{"formula": "ordered In₀.₈₇₅Al₀.₁₂₅Sb", "sg": "#25", "case": "-3% [001] uniaxial strain", "xc": "DFT-r2SCAN", "remark": "doubtful: the cells may differ in a second way, such as a distortion that only some of them made, so their differences needn't come from the stated change", "cell length a [Å]": 5.943, "b-axis lattice constant [Å]": 5.942, "mass density [g/cm³]": 6.794, "mean nearest-neighbour (NN) spacing [Å]": 2.949, "min. In–1NN distance [Å]": 2.998, "longest In bond length in the first coordination shell [Å]": 3.949}
{"formula": "Rb₃TaTe₄", "sg": "#217", "case": "under biaxial strain of +2.4% in the (001) plane", "xc": "MS1", "volume [Å^3/atom]": 47.2}
{"formula": "Nb₃Ru₄Sn", "sg": "#166", "xc": "HSE03", "volume [Å^3/atom]": 15.7}
{"formula": "Se₂Cl", "sg": "#12", "xc": "vdW-DF3-opt1", "volume [Å^3/atom]": 24.8}
{"formula": "ULa₂O₆", "sg": "#164", "xc": "DFT-r2SCAN", "lowest q = 0 optical phonon frequency ν_opt (minus sign if imaginary) [cm^-1]": 77.50, "average ε∞": 5.826, "static refractive index n(0) averaged over directions": 2.414, "birefringence Δn (ne − no)": -0.303}
{"formula": "ordered In₀.₇₅Al₀.₂₅P₀.₇₅As₀.₂₅", "sg": "#6", "xc": "DFT-r2SCAN", "theoretical smallest direct gap [eV]": 1.220}
{"formula": "Cu₂HgHfS₃Se", "sg": "#8", "xc": "PET-OMAD-S (machine-learned potential)", "lowest q = 0 optical phonon frequency ν_opt (minus sign if imaginary) [cm^-1]": 35.31}
{"formula": "Mo3Co4Sn2", "sg": "P-3m1", "case": "+3.38% shear strain between [1-100] and [0001]", "xc": "AM05", "net magnetization [μB per atom]": 0.63}
{"formula": "GeV₅C₅Sn", "sg": "#25", "xc": "DFT-PBEsol", "net magnetization [μB per atom]": 0.17}
{"formula": "Zn5S2Se2Te", "sg": "R3m", "xc": "DFT-r2SCAN", "volume [Å^3/atom]": 18.7}
{"formula": "Mg₃TiRh₄", "sg": "#123", "xc": "PET-OMAD-S (machine-learned potential)", "elastic constant C44 [GPa]": 76.24, "νH": 0.285, "longitudinal wave velocity of the polycrystalline aggregate [km s⁻¹]": 5.547, "isotropic aggregate VS [km s⁻¹]": 3.042, "ΘD (elastic) [K]": 414.9}
{"formula": "C₁₄H₆Br₂O₂", "sg": "#2", "case": "under 4 GPa", "xc": "rVV10", "remark": "doubtful", "hole effective mass (harmonic mean over directions) [m₀]": 3.556}
{"formula": "ordered Ga₀.₈Al₀.₂P", "sg": "#119", "case": "under 3 GPa", "xc": "TASK", "remark": "doubtful", "n at 193 nm": 2.270}
{"formula": "Ga5Al3TeSe7", "sg": "P3m1", "case": "at 6 GPa", "xc": "r²SCAN+D3(BJ)", "volume [Å^3/atom]": 22.3}
{"formula": "BeCu₂SnSe₄", "sg": "#39", "xc": "DFT-r2SCAN", "volume [Å^3/atom]": 21.8}
{"formula": "PbSnO₃", "sg": "#99", "xc": "GW (G0W0@PBE)", "theoretical smallest direct gap [eV]": 3.415, "experiment": "PbSnO3 (Fd-3m): band gap = 2.8 eV (powder, UV-vis diffuse reflectance)"}
{"formula": "Sc₂OS₂", "sg": "#129", "xc": "HSE06+D3(BJ)", "remark": "doubtful", "theoretical smallest direct gap [eV]": 0.570}
{"formula": "ScAl₃S₄F₄", "sg": "#156", "xc": "SevenNet-0+D3(BJ) (machine-learned potential)", "lowest q = 0 optical phonon frequency ν_opt (minus sign if imaginary) [cm^-1]": 72.64}
{"formula": "ScHf3C2Te2", "sg": "P-6m2", "xc": "DFT-r2SCAN", "mass density [g/cm³]": 10.10, "mean nearest-neighbour (NN) spacing [Å]": 2.484, "cell length a [Å]": 3.525, "unit-cell edge length c [Å]": 26.27}
{"formula": "CsReCl₆", "sg": "#166", "xc": "DFT (LDA)", "remark": "doubtful: it includes the strain energy of another functional's geometry", "E_f [eV/atom]": -1.15}
{"formula": "Pb₃SnS₄", "sg": "#15", "xc": "AM05", "remark": "doubtful: it includes the strain energy of another functional's geometry", "total energy with respect to the C2/m configuration with 42% unlike-atom pairs [meV per atom]": 0.045}
{"formula": "C", "sg": "I4/mmm", "xc": "vdW-DF3-opt2", "volume [Å^3/atom]": 7.0, "experiment": "C (Fd-3m): volume = 5.67 Å³/atom (323 K, diffraction)"}
{"formula": "Pd₅AuIn₄", "sg": "#123", "case": "under biaxial strain of +3% in the (100) plane", "xc": "DFT-PBEsol", "volume [Å^3/atom]": 17.0}
{"formula": "In₂Al₂NAs₃", "sg": "#25", "case": "+1% [001] uniaxial strain", "xc": "DFT-HSE06", "theoretical bandgap energy [eV]": 0.00}
{"formula": "HgBe4Se2Te3", "sg": "R3m", "xc": "SOGGA", "remark": "doubtful: it includes the strain energy of another functional's geometry", "E_f [eV/atom]": -0.29}
{"formula": "ordered Sn₂CTe₀.₅Se₀.₅", "sg": "#187", "xc": "rVV10", "remark": "doubtful: it includes the strain energy of another functional's geometry", "E_f [eV/atom]": 0.62}
{"formula": "ordered LaLiSi₀.₂₅Ge₀.₇₅", "sg": "#5", "xc": "DFT-HSE06", "theoretical bandgap energy [eV]": 0.00}
{"formula": "WAl₂OF₅", "sg": "#107", "case": "with the lattice vectors of WTl₂OF₅", "xc": "DFT-r2SCAN", "mean nearest-neighbour (NN) spacing [Å]": 2.064, "average distance from the Al site to its 12 nearest neighbors [Å]": 3.100}
{"formula": "MgSiS3", "sg": "C2/c", "xc": "DFT-r2SCAN", "average first-shell bond length around the S site [Å]": 2.136}
{"formula": "sulvanite-type Cu₃NbTe₄", "xc": "DFT-HSE06", "remark": "doubtful: it includes the strain energy of another functional's geometry", "E_f [eV/atom]": -0.19}
{"formula": "PbMg₂Zn₂SeTe₄", "sg": "#8", "xc": "DFT (LDA)", "theoretical smallest direct gap [eV]": 1.395}
{"formula": "PtPd2Zn6", "sg": "C2/m", "case": "-2.25% biaxial strain in the (001) plane", "xc": "DFT-r2SCAN", "volume [Å^3/atom]": 13.9}